Computed values

PET-OMat-S (machine-learned potential) gives HfZrGe2O8 (I-4m2, #119) (-3% (100) biaxial strain) an atomic volume of 11.5 Å3/atom. r²SCAN predicts that Ca2AgO6I (R3) (+1.5% uniaxial strain along [1-100]) (remark: doubtful: this method may have relaxed the cell to another structure than the given one) has an atomic volume of 14.0 Å3/atom. optB88-vdW gives Sn3Se4Te2 (C2/m) an atomic volume of 30.0 Å3/atom. optB88-vdW gives AuGaO2 (P63/mmc, #194) an atomic volume of 12.4 Å3/atom. r2SCAN+rVV10 gives CuO (P42/mmc, #131) (+1.5% (100) biaxial strain) an atomic volume of 10.8 Å3/atom. Experimentally, unstrained CuO (C2/c) has a volume of 10.11 Å³/atom (diffraction). r2SCAN+SOC predicts that HfTaNb4N6 (P-6m2, #187) has an atomic volume of 10.8 Å3/atom. GGA-PBEsol predicts that RaGa2H6 (R3m, #160) has an atomic volume of 16.6 Å3/atom. GGA-PBEsol gives In3AlAs2Sb2 (P3m1) (+1% uniaxial strain along [0001]) an atomic volume of 30.0 Å3/atom. GGA-PBEsol predicts that BeCd3S4 (I-42m, #121) has an atomic volume of 21.5 Å3/atom. HSE gives BaSrCaFeO5 (Imm2, #44) (remark: doubtful: the cell isn't fully relaxed) an atomic volume of 14.0 Å3/atom. MACE-MPA-0 (machine-learned potential) predicts that RhNiAl2 (Cmmm, #65) has an atomic volume of 12.9 Å3/atom. r2SCAN+SOC gives BeCuAgGeTe4 (I-4, #82) an atomic volume of 27.3 Å3/atom. optPBE-vdW gives Cu2Sc2SO3 (Cm, #8) an atomic volume of 14.1 Å3/atom. PBEsol+D3(BJ) gives ZnSiPSb (Cc, #9) (-1.5% (001) biaxial strain) an atomic volume of 21.6 Å3/atom. rVV10 predicts that α-Bi2SeO5 (Aem2) (+4.5% biaxial strain in the (001) plane) has an atomic volume of 17.5 Å3/atom. As measured, unstrained Bi2SeO5 (Aem2) has a volume of 15.91 Å³/atom (293 K, diffraction). GGA-PBEsol gives Pt2AgCu3 (P4/mmm) an atomic volume of 13.5 Å3/atom. MACE-MPA-0 (machine-learned potential) predicts that Ba3Sc2ZrO9 (P-3m1) (+3% biaxial strain in the (11-20) plane) has an atomic volume of 15.6 Å3/atom. GGA-PBEsol gives Mg3Pt2In (P4/mmm, #123) an atomic volume of 17.5 Å3/atom. HSE predicts that PbHfO3 (R3m, #160) has an atomic volume of 14.4 Å3/atom. As measured, PbHfO3 (Pbam) has a volume of 14.12 Å³/atom (diffraction). r2SCAN+D4 predicts that BaSrCu2S2F2 (P4mm, #99) has an atomic volume of 17.7 Å3/atom. r2SCAN0 predicts that Cu4Sn2Se3STe2 (P1) has an atomic volume of 24.3 Å3/atom. SevenNet-l3i5 (machine-learned potential) gives RbAg2RhF6 (R-3) (+1.6% biaxial strain in the (11-20) plane) an atomic volume of 17.8 Å3/atom. r²SCAN gives Sc4MgZn3Sn4 (Imm2, #44) an atomic volume of 20.4 Å3/atom. SevenNet-l3i5 (machine-learned potential) predicts that SrZn4Pd (P-6m2, #187) has an atomic volume of 19.1 Å3/atom.